Computed values

HgWSe₂ (P6₃/mmc, #194) was studied in HSE06 with spin-orbit coupling, where its theoretical band gap equals 0.55 eV. Au₇GeTcSb₇F₄₈ (P1, #1) was studied in HSE06, where its theoretical band gap equals 2.65 eV. SmZnAsO (P4/nmm) was studied in GW (G0W0 from r²SCAN) (remark: 4f levels left out), where its theoretical band gap equals 1.95 eV. In the lab, SmZnAsO (P4/nmm) shows a band gap of 1.9 eV (optical). Within DD-r²SCANH with spin-orbit coupling, KMo2O4F5 (Pmn21) is found to have a theoretical band gap of 6.48 eV. pyrochlore scandium pyrogermanate was studied in HSE06, where its theoretical band gap equals 5.60 eV. Within HSE06+D3, 15R-ZnS (R3m) is found to have a theoretical band gap of 3.51 eV. In the lab, ZnS (phase not stated) shows a band gap of 3.67 eV (direct). Within HSEsol, Cu₁₂Hg₅InSn₅BTe₂₄ (P1, #1) is found to have a theoretical band gap of 0.42 eV. MgRe₂N₄ (P-3m1, #164) was studied in HSE06, where its theoretical band gap equals 0.00 eV.